Simulation summary

Crystal, Space group, Theory, Volume per atom [A^3/atom], experimental value
Rb2NaMnO4, P21/m, DFT (PBEsol), 17.2, "volume = 17.55 Å³/atom (293 K, diffraction)"
Y2Cu2O5, C2/m, SevenNet-0 (machine-learned potential), 12.5, Y2Cu2O5 (Pna21): volume = 13.05 Å³/atom (diffraction)
LaPtAs, P-6m2, N12, 21.6, -
Mg3Y2Co2, P2/m, DFT (r2SCAN), 21.5, -
YScTa2Ir4Sb3P, Pm, PET-OMAD-S (machine-learned potential), 20.0, -
Ba2CaNbO6, C2/m, DFT (PBEsol), 15.0, -
Pd3CuAgSb, Pm, PET-OMAD-S (machine-learned potential), 15.4, -
zinc indium selenide, P3m1, rVV10, 27.7, ZnIn2Se4 (I-4): volume = 26.60 Å³/atom (diffraction)
LaZn3Ge, Fmm2, DFT (r2SCAN), 19.3, -
AsTe2, C2/m, DFT (PBEsol), 29.2, -
HfSb, P213, hybrid DFT (HSE06), 22.0, -
1T-SiTe2, P-3m1, SCAN+rVV10, 28.0, -
AgAu7CuSn2, Cm, DFT (PBEsol), 18.2, -
Ni2AgAl3, P4/mmm, HISS, 13.2, -
SrRhAs, P63/mmc, PET-OMat-S (machine-learned potential), 23.8, -
TiRu2Ni, P4/mmm, DFT (PBEsol), 12.9, -
Ag3Br2Cl2, P-1, MACE-MPA-0 (machine-learned potential), 27.0, -
SrCa3Ru2Ga2, Cm, PET-OMAD-S (machine-learned potential), 28.9, -
HfCrAs, P-62m, r²SCAN+rVV10, 15.2, -
Sr2TaO4, I4/mmm, MACE-MPA-0 (machine-learned potential), 14.8, -
Rb2Cu2ZrS4, C2/m, r²SCAN+rVV10, 21.5, -
Pb4CdS3Se2, R3m, hybrid DFT (HSE06), 26.3, -
Ca3EuGe2As4, Cm, DFT (r2SCAN), 24.7, -
MnNi4Si5Ge, Cm, MACE-MPA-0 (machine-learned potential), 13.8, -